Formula	Symmetry	Functional	Volume [Å³/atom]	measured
BeMgO<sub>2</sub>	I-42d, tetragonal	r2SCAN	9.0	-
Nb<sub>5</sub>Si<sub>3</sub>	I4/mcm, tetragonal	HSE06	15.9	volume 16.03 Å³/atom (diffraction)